DFT results

- RbBeAs (rubidium beryllium arsenide) [P6_3/mmc, #194], keeping the RbBeP lattice: r2SCAN+D4 calculated lowest direct band-gap energy E_dir 1.006 eV
- krypton [P6_3/mmc, #194], uniaxial strain ε = -1% along [1-100]: HSE06+D3 calculated lowest direct band-gap energy E_dir 8.640 eV; vs experiment: unstrained Kr (solid, Fm-3m): band gap = 11.61 eV
- SrCu3InSe4 (strontium copper indium selenide) [Ama2, #40], keeping the SrCu3InS4 lattice: PBE0 calculated lowest direct band-gap energy E_dir 2.723 eV
- Cd2BiPS6 [Cmc21]: B3LYP calculated lowest direct band-gap energy E_dir 2.360 eV
- AsGaSZn [R3m, #160], (0001) plane strained biaxially by +1.6%, remaining dimensions unchanged: r2SCANh calculated lowest direct band-gap energy E_dir 1.808 eV
- SSb4Se3Te2 [R3m, #160], -1% (0001) biaxial strain: HSE06+D3 calculated lowest direct band-gap energy E_dir 0.725 eV, directionally averaged hole effective mass (harmonic mean) 2.475 mₑ, E_strain 1.741 meV per atom, mean in-plane stress (negative in compression) -0.981 GPa
- K2In2S3Te [C2]: AM05 calculated lowest direct band-gap energy E_dir 1.867 eV
- La2Y3LuO9 (lanthanum yttrium lutetium oxide) [P3m1, #156], -0.8% (10-10) biaxial strain: r²SCAN calculated lowest direct band-gap energy E_dir 4.444 eV
- CuAlSnSe4 (copper aluminum tin selenide) [Imma, #74]: TPSSh calculated lowest direct band-gap energy E_dir 0.790 eV
- C7H7ClO4 [P-1], +4.5% biaxial strain in the (010) plane, other dimensions held: HSE06+D3 calculated lowest direct band-gap energy E_dir 3.985 eV
- Hf3O8Si [I-42m, #121]: HSE calculated lowest direct band-gap energy E_dir 6.562 eV, directionally averaged hole effective mass (harmonic mean) 2.131 mₑ
- Al3O14Si2TaZn3 [P321, #150]: r²SCAN calculated lowest direct band-gap energy E_dir 4.240 eV
- Li7TaO6 (lithium tantalum oxide) [R3, #146], +0.5% (10-10) biaxial strain: GGA-PBEsol calculated lowest direct band-gap energy E_dir 4.650 eV
- La3NbO7 (lanthanum niobium oxide) [Pnma, #62], +1.2% (100) biaxial strain: HSE calculated lowest direct band-gap energy E_dir 4.513 eV, directionally averaged hole effective mass (harmonic mean) 2.839 mₑ
- As2BaGeO8 [C2/m, #12], +1.6% (001) biaxial strain: HSE calculated lowest direct band-gap energy E_dir 4.943 eV, 50th-percentile optical transition energy 12.10 eV
- Sn3HfS3Se5 [P3m1], +2% biaxial strain in the (0001) plane: rev-vdW-DF2 calculated lowest direct band-gap energy E_dir 0.902 eV
- Mg2Pb5Se2Te5 [R3m, #160], +1% (0001) biaxial strain: HSE calculated lowest direct band-gap energy E_dir 0.971 eV, E_strain 1.330 meV per atom, mean in-plane stress (negative in compression) 0.703 GPa
- BaSr2Ti3O9 [P-3m1], +2.4% uniaxial strain along [11-20], other dimensions held: HSE calculated lowest direct band-gap energy E_dir 3.382 eV
- C6H2Br4 [P2_1/c, #14]: MS-B86bl calculated lowest direct band-gap energy E_dir 3.730 eV
- CdClCs2I3 [Immm, #71]: BEEF-vdW calculated lowest direct band-gap energy E_dir 1.937 eV
- zinc sulfide [P6_3mc, #186], uniaxial strain ε = +0.75% along [1-100]: SOGGA11 calculated lowest direct band-gap energy E_dir 2.067 eV; vs experiment: unstrained ZnS (F-43m): band gap = 3.7 eV (295 K, optical transmission)
- Ba2Cl2PTl [P-6m2, #187], uniaxial strain ε = -1.5% along [1-100]: GW (G0W0 from LDA) calculated lowest direct band-gap energy E_dir 1.401 eV
- Na3YCl6 [R-3]: HSE calculated lowest direct band-gap energy E_dir 6.975 eV
- C6H8N2O2 [P2_1/c, #14]: HISS calculated lowest direct band-gap energy E_dir 3.554 eV, directionally averaged hole effective mass (harmonic mean) 2.460 mₑ